Computed values

Q: What does rVV10 give for monoclinic As4 Ba1 Pb4 Sr1 [No. 10]?
A: The cell volume per atom is 32.3 Å³ per atom.

Q: What does PBEsol+SOC give for cubic Bi1 Ga1 Nb6 [No. 200] (remark: doubtful: it includes the strain energy of another functional's geometry)?
A: The formation energy from the elements is -0.06 eV/atom.

Task: estimate the MACE-MPA-0 (machine-learned potential) result for monoclinic Fe2 Mn2 Pd1 Pt1 [No. 10] (using the Mn₂Fe₂PdNi cell parameters) (remark: without LO-TO splitting).
Answer: highest optical phonon frequency at Γ 295 1/cm

Q: What does PET-OMAD-S (machine-learned potential) give for cubic Sn1 Ta3 [No. 223] (uniaxially strained by -1.5% along [111])?
A: The strain energy is 1.352 meV atom⁻¹ and the σ (uniaxial, tension positive) is -1.672 GPa.

Task: estimate the optPBE-vdW result for tetragonal Ag1 As2 In3 S2 [No. 115] (remark: without LO-TO splitting).
Answer: highest optical phonon frequency at Γ 266 1/cm

Task: estimate the DFT (PBEsol) result for Ba2SrCaCd [P4/mmm].
Answer: electronic DOS in a window of about ±0.2 eV centered on the Fermi energy 1.411 states/eV per atom, shear modulus (VRH average) 6.10 GPa, Hill Young's modulus EH 16.08 GPa, C11 28.14 GPa, C12 7.15 GPa and C13 7.80 GPa

Task: estimate the rVV10 result for TaMo5 [Cmmm] (at 15 GPa).
Answer: electronic DOS in a window of about ±0.2 eV centered on the Fermi energy 0.493 states/eV per atom

Task: estimate the AM05 result for tetragonal Cr1 Ge1 Sr1 [No. 129] (remark: not the ground state).
Answer: magnetic moment 0.97 μ_B/atom

Task: estimate the DFT-LDA result for Sr2Ru4Si3Ge [Amm2].
Answer: electronic DOS in a window of about ±0.2 eV centered on the Fermi energy 0.394 states/eV per atom

Task: estimate the PET-MAD-S 1.6 (machine-learned potential) result for tetragonal Ca4 In1 Zn1 [No. 123].
Answer: shear modulus (VRH average) 17.20 GPa, Hill Young's modulus EH 41.97 GPa, C11 46.60 GPa, C12 8.27 GPa, C13 19.51 GPa and C33 36.85 GPa

Q: What does DFT (PBEsol) give for RhNiAs [F-43m]?
A: The electron-phonon resistivity at 300 K is 13.6 micro-ohm cm.

Q: What does DFT-LDA give for WZrTi2N4 [Pmm2]?
A: The electronic DOS in a window of about ±0.2 eV centered on the Fermi energy is 0.475 states/eV per atom.

Task: estimate the vdW-DF-cx result for cubic F3 In1 Mg1 [No. 221].
Answer: lowest optical phonon frequency at Γ (imaginary shown as negative) 73.67 1/cm

Task: estimate the SevenNet-0 (machine-learned potential) result for monoclinic Pb5 S1 Se1 Te3 [No. 8].
Answer: lowest optical phonon frequency at Γ (imaginary shown as negative) 16.81 1/cm

Q: What does N12 give for rhombohedral Bi1 F6 Rh1 [No. 148]?
A: The electron effective mass is 1.12 m_0.

Q: What does LDA (VWN) give for Hf2SnSe6 [P-3m1]?
A: The calculated E_gap is 0.30 eV.

Q: What does HISS+SOC give for tetragonal Ag4 As1 Cu1 Ga1 [No. 123] (using the Pd₄CuGaAs cell parameters)?
A: The calculated E_gap is 0.00 eV.

Q: What does r2SCAN+SOC give for AuCuAg [P3m1]?
A: The calculated E_gap is 0.00 eV.

Q: What does DFT (PBEsol) give for monoclinic Fe3 S4 Ti2 [No. 8] (remark: doubtful: two programs disagree under PBEsol)?
A: The ΔH_mix relative to Ti₅S₄ (I4/m) and Fe₅S₄ (I4/m) is 35.56 meV atom⁻¹.

Q: What does r2SCAN meta-GGA give for tetragonal Ba3 O5 Si1 [No. 140]?
A: The formation energy from the elements is -3.16 eV/atom.

Q: What does r2SCAN meta-GGA give for rhombohedral Pt1 Si2 Zr1 [No. 166]?
A: The basal-plane ρλ is 29.91 10⁻¹⁶ Ω m² and the c-axis resistivity–mean free path product is 21.85 10⁻¹⁶ Ω m².

Task: estimate the HISS result for Mg4ZnSe5 [R3m] (at 1.5 GPa).
Answer: calculated E_gap 3.58 eV

Q: What does MACE-MPA-0 (machine-learned potential) give for ScAlCO [R-3m]?
A: The formation energy from the elements is -1.77 eV/atom.

Task: estimate the DFT-LDA result for rhombohedral Ni3 Pt1 [No. 166] (+4.5% [11̄00]/[0001] shear strain).
Answer: electronic DOS in a window of about ±0.2 eV centered on the Fermi energy 1.739 states/eV per atom, avg. Fermi velocity vF 2.506 10⁵ m/s, DOS spin polarization near EF -74.75 % and highest spin magnetic moment among all atomic sites 0.677 μ_B

Task: estimate the SCAN+rVV10 result for inverse Heusler Fe2CoSi [F-43m].
Answer: cell volume per atom 10.6 Å³ per atom

Task: estimate the r2SCAN meta-GGA result for Ge2Si [P-3m1].
Answer: cell volume per atom 21.8 Å³ per atom

Q: What does r2SCAN meta-GGA give for Zn7S4Te3 [R3m] (remark: without LO-TO splitting)?
A: The highest optical phonon frequency at Γ is 330 1/cm.

Q: What does HSE06 hybrid DFT give for tetragonal Al2 Pd1 Sr1 Zn1 [No. 107]?
A: The lowest optical phonon frequency at Γ (imaginary shown as negative) is 96.47 1/cm.

In experiments on Sr (Fm-3m), the bulk modulus is 11.6 GPa (298 K, isothermal).
Task: estimate the r2SCAN meta-GGA result for Sr [Fm-3m].
Answer: bulk modulus 12 GPa

In experiments on MgTiO3 (R-3), the bulk modulus is 161 GPa (single crystal, high-pressure single-crystal X-ray diffraction).
Task: estimate the rigid-ion Morse (force field) result for LiNbO3-type MgTiO3 [R3c].
Answer: bulk modulus 195 GPa

Task: estimate the r2SCAN meta-GGA result for hexagonal Ba1 O3 Pd1 [No. 186] (uniaxially strained by -1.2% along [112̄0]).
Answer: unit-cell parameter a 5.720 angstrom, length of lattice vector c 5.331 angstrom, ρ_calc 6.466 g cm⁻³, mean NN distance 2.162 angstrom, minimum first-shell distance around O 2.006 angstrom and longest O–neighbour distance in the first coordination sphere 2.022 angstrom

Q: What does DFT (PBEsol) give for monoclinic S1 Se2 Sn4 Te1 [No. 12] (using the Pb₄SSe₂Te cell parameters)?
A: The lowest optical phonon frequency at Γ (imaginary shown as negative) is -75.07 1/cm.